Crystal & Symmetry & System & Theory & Remark & Result & measured \\
\hline
V2Ru2Co3Pt & Fmmm & - & DFT-r2SCAN & - & mean nearest-neighbour (NN) distance of cobalt for a coordination number of 12 2.588 Å & - \\
Cs2Ca2SbBi & P4mm & - & DFT-r2SCAN & - & electron effective mass 0.22 m0 & - \\
ordered Ge$_{0.5}$Si$_{0.5}$O$_2$ & Cmmm & +1.6% biaxial strain in the (010) plane, other dimensions held & MACE-MPA-0 (machine-learned potential) & - & total energy per atom referenced to zero strain 10.18 meV/atom; average in-plane normal stress (+ tensile, − compressive) 11.05 GPa & - \\
Ba3Sc4O9 & R-3 & - & DD-r2SCANH & - & calculated minimum direct band gap 6.255 eV & - \\
ordered Zn$_{0.5}$Cd$_{0.5}$Se & Cm & at 1 GPa & GW (G0W0 from HSE06) & - & calculated minimum direct band gap 2.280 eV & Zn0.5Cd0.5Se (alloy, F-43m) at ambient pressure: band gap = 2.1 eV (experimental value quoted from Adachi's 2009 compilation) \\
WPdPt & Cmcm & - & PET-MAD-S 1.6 (machine-learned potential) & - & lowest Γ-point phonon frequency excluding acoustic modes (imaginary reported as negative) 76.37 cm⁻¹ & - \\
ordered In$_{0.25}$Al$_{0.75}$Se & P6$_3$mc & at 4.5 GPa & rVV10 & - & V/N 24 Å3/atom & - \\
KBiSSe & R3m & - & DFT-PBEsol & without LO-TO splitting & highest optical phonon frequency at Γ 224 cm⁻¹ & - \\
BaSb$_2$As$_2$O$_{11}$ & R-3m & - & r2SCAN+D3(BJ) & - & calculated bandgap 1.9 eV & - \\
TiSiO4 & Pnc2 & - & SevenNet-0+D3(BJ) (machine-learned potential) & - & bulk modulus B 259 GPa & - \\
CuSeO$_3$ & P-1 & at 8 GPa & evGW0@r2SCAN & not the ground state & calculated bandgap 3.0 eV & CuSeO3 (phase not stated) at ambient pressure: band gap = 3.9 eV \\
WTa3 & Immm & - & DFT-r2SCAN & - & V/N 17 Å3/atom & - \\
Mg2AgGaTe4 & I-42m & +1.5% uniaxial strain along [001] & DFT-PBEsol & - & total energy per atom referenced to zero strain 0.561 meV/atom; uniaxial stress (tension positive) 0.388 GPa & - \\
KGeO$_6$I & P312 & -1.2% uniaxial strain along [1-100] & r2SCAN+D3(BJ) & without LO-TO splitting & highest optical phonon frequency at Γ 725 cm⁻¹ & - \\
VRhCo4 & F-43m & - & DFT-PBEsol & doubtful & bulk modulus B 228 GPa & - \\
MgY$_2$GeO$_6$ & R-3 & - & ωB97X & - & calculated bandgap 11.9 eV & - \\